Simulation summary

We ran MACE-MPA-0 (machine-learned potential) on NbVN2 in Pmma (+1.5% (010) biaxial strain) and found that its E(ε) − E(0) is 6.539 meV/atom and its average in-plane stress (σ_xx + σ_yy)/2 (tensile > 0) is 7.009 GPa.
When MnFe2CoB2 in Cmm2 is calculated with SevenNet-l3i5 (machine-learned potential), the K_0 is 247 GPa.
We ran SevenNet-0 (machine-learned potential) on KTiZr2O6 in Amm2 and found that its ΔE_f is -2.8 eV atom⁻¹.
When W3MoS8 in P-6m2 (-0.75% biaxial strain in the (0001) plane) is calculated with GFN1-xTB (tight binding), the calculated E_gap is 1.0 eV. As measured, Mo0.25W0.75S2 (alloy, P63/mmc) has a band gap of 2.27 eV (1 layer, 300 K, scanning tunnelling spectroscopy).
We ran DFT-PBE on SrFeNO2 in P4/mmm (-1% (001) biaxial strain) and found that its perpendicular strain ε_⊥ along the (001) normal is 0.526 %.
When vacancy-ordered double perovskite Cs2HfI6 is calculated with DFT-r2SCAN, the calculated lowest direct bandgap is 2.532 eV.
We ran DFT (LDA) on SnMoSe4 in P3m1 and found that its V/N is 22 A^3/atom.
We ran PET-OMat-S (machine-learned potential) on La2BAlO6 in P4/mmm and found that its elastic tensor component C44 is 158.6 GPa.
We ran DFT-PBEsol on CdZn2P2 in P-42m (at 15 GPa) and found that its V/N is 17 A^3/atom.
When pyrite-type CdSe2 in Pa-3 (+1% biaxial strain in the (001) plane) is calculated with HSE06@PBE, the calculated lowest direct bandgap is 1.568 eV.
We ran DFT-PBEsol on SnGeSi2O8 in Pmmm (+3% (001) biaxial strain) and found that its average electron effective mass is 0.25 m₀.
When BaSrRu2O6 in Amm2 is calculated with SevenNet-l3i5 (machine-learned potential), the lowest q = 0 optical phonon frequency ν_opt (minus sign if imaginary) is 87.60 cm^-1.
We ran DFT-PBE on Ge2ScGa3S8 in C222 and found that its V/N is 20 A^3/atom.
We ran PBE+D3(BJ) on InGa3N4 in P3m1 (-1% strain applied along the [0001] axis) and found that its harmonic mean of the directional hole effective masses is 0.421 m₀.
When NiAs-type ZrTe in P63/mmc is calculated with optB86b-vdW (remark: doubtful), the mean Fermi velocity ⟨v_F⟩ is 3.388 10⁵ m/s.
We ran PBEsol0 on LaInO2Se in P2/m (at 10 GPa) (remark: doubtful: the step to a band edge, which was taken from another method's bands, may not hold here) and found that its calculated E_gap is 0.0 eV.
We ran DFT-PBEsol on TaNbV2O10 in P4 (+1.12% shear strain between [100] and [001]) (remark: doubtful) and found that its harmonic mean of the directional hole effective masses is 1.655 m₀.
We ran PW91 on CdAs2 in I4122 (+3% biaxial strain in the (001) plane) (remark: without LO-TO splitting) and found that its top zone-centre optical mode is 246 cm^-1.
We ran DFT-PBEsol on thortveitite-type In2Si2O7 (+2.4% strain applied along the [100] axis) and found that its V/N is 12 A^3/atom. Measurements on unstrained In2Si2O7 (C2/m) find a volume of 11.89 Å³/atom (300 K, diffraction).
We ran DFT (LDA) on SnCSiO6 in P2 and found that its ΔE_f is -1.9 eV atom⁻¹.
We ran DFT-PBE on FeNiB2 in Pmn21 ((001) plane strained biaxially by +2.4%, remaining dimensions unchanged) (remark: doubtful) and found that its density of electronic states g(E) within roughly 0.2 eV on either side of the Fermi level is 0.408 states/eV per atom.
When CsCl-type CoTi is calculated with DFT-r2SCAN, the V/N is 13 A^3/atom.
We ran MACE-MPA-0 (machine-learned potential) on HfZrWN3 in P3m1 and found that its elastic tensor component C44 is 127.8 GPa, its Poisson's ratio (Voigt–Reuss–Hill average) is 0.335, its polycrystalline longitudinal sound velocity is 5.785 km/s, its transverse sound velocity v_t of the polycrystalline aggregate is 2.882 km/s and its Debye temperature from elastic wave velocities is 426.8 K.
When AuInCl4 in C2/m (at 1 GPa) is calculated with DFT-HSE06, the calculated lowest direct bandgap is 2.357 eV.
We ran PW91 on ScCoO3 in P4mm (at 3 GPa) and found that its density of electronic states g(E) within roughly 0.2 eV on either side of the Fermi level is 0.482 states/eV per atom, its spin polarisation near the Fermi level is -51.01 % and its highest spin magnetic moment among all atomic sites is 1.544 μ_B.
When Ti2Ta3C5 in C2/m is calculated with revTPSS (remark: doubtful: it includes the strain energy of another functional's geometry), the ΔE_f is -0.9 eV atom⁻¹.
When Ni2InSb in P21 (at 3 GPa) is calculated with DFT-PBEsol, the cell length a is 4.874 angstrom, the b-axis lattice constant is 5.049 angstrom, the c-axis length is 5.087 angstrom, the volumetric mass density is 9.432 g/cm³, the average nearest-neighbor distance is 2.555 angstrom and the distance from antimony to the closest atom in its first coordination shell is 2.516 angstrom.
We ran DFT-PBEsol on beta-Sn in I41/amd (-3% (001) biaxial strain) and found that its density of electronic states g(E) within roughly 0.2 eV on either side of the Fermi level is 0.431 states/eV per atom, its mean Fermi velocity ⟨v_F⟩ is 12.94 10⁵ m/s, its E(ε) − E(0) is 21.53 meV/atom and its average in-plane stress (σ_xx + σ_yy)/2 (tensile > 0) is -4.388 GPa.
When trigonal GeSb2Te4 is calculated with rVV10, the volumetric mass density is 6.201 g/cm³, the average nearest-neighbor distance is 3.053 angstrom, the cell length a is 4.381 angstrom, the c-axis length is 39.95 angstrom and the ⟨d_NN⟩ (Te site, 6-fold coordination) is 3.200 angstrom. When GeSb2Te4 (R-3m) is measured, the density is 6.467 g/cm³ (stable, layered, calculated from lattice parameters) and a = 4.25, c = 41 Å (selected-area electron diffraction).
We ran DFT-HSE06 on ScAl2N3 in P3m1 and found that its calculated lowest direct bandgap is 4.306 eV.
When Cu4PbP10 in R3m is calculated with DFT-PBEsol, the calculated E_gap is 0.3 eV.
When TaNbC2 in P-6m2 is calculated with MACE-MPA-0 (machine-learned potential), the lowest q = 0 optical phonon frequency ν_opt (minus sign if imaginary) is 135.5 cm^-1.